HSE06@PBE gives the (11-20) facet of MgCdZnO3 (space group P3m1, No. 156) (9.4 Å thin film) a theoretical bandgap energy of 2.19 eV. r2SCAN gives Pt3CoSi4 (space group P21/m) a theoretical bandgap energy of 0.00 eV. vdW-DF-C09 predicts that a 2D sheet of HfSnSe4 (space group C2/m, No. 12) (layer number N = 1) has a theoretical bandgap energy of 0.62 eV. PBE+D3(BJ) gives a sheet of HgPBr (space group Cm) (2 layers) a theoretical bandgap energy of 0.00 eV. HSE06@PBE gives monoclinic KO3Cl (space group P21/m) a theoretical bandgap energy of 7.23 eV. When it is measured, the band gap is 8.0 eV (reflection and photoemission yield spectra). HSE06@PBE gives the (010) facet of ordered Ge0.5Sn0.5O2 (space group Cmmm, No. 65) (13.3 Å thin film) a theoretical bandgap energy of 2.29 eV. r2SCAN+rVV10 predicts that HfSn2SiO8 (space group C2, No. 5) has a theoretical bandgap energy of 3.78 eV. r2SCAN gives BaCaCu4O4 (space group I-4m2, No. 119) a theoretical bandgap energy of 1.89 eV. r2SCAN gives the (11-20) facet of SiC3 (space group R3m, No. 160) (8.5 Å thin film) (remark: doubtful: so small a gap may close between the k-points) a theoretical bandgap energy of 0.04 eV. HSEsol gives a 2D sheet of WSSe a theoretical bandgap energy of 2.35 eV. PBEsol predicts that Ga4Al4PNSb6 (space group I-42m, No. 121) has a theoretical bandgap energy of 0.00 eV. optB88-vdW gives the (11-20) surface of CuPt-ordered InAlP2 (space group R3m) (4.1 Å film) a theoretical bandgap energy of 2.06 eV. When Al0.5In0.5P (alloy, F-43m) is measured, the smallest direct gap is 2.69 eV (film, 5 K). HSE06@PBE predicts that a 2D sheet of Bi3SbS6 has a theoretical bandgap energy of 1.44 eV. HSE06@PBE predicts that the (100) surface of HfO2 (space group Pca21) (10.4 Å film) has a theoretical bandgap energy of 6.00 eV. As measured, bulk HfO2 (monoclinic, P21/c) has a band gap of 5.8 eV. PBEsol predicts that the (11-20) facet of CdHgSTe (space group P3m1, No. 156) (6.6 Å thin film) has a theoretical bandgap energy of 1.33 eV. revPBE+D3(BJ) gives the (110) surface of Ba2AgSb (space group Fm-3m) (14.8 Å film) a theoretical bandgap energy of 0.26 eV.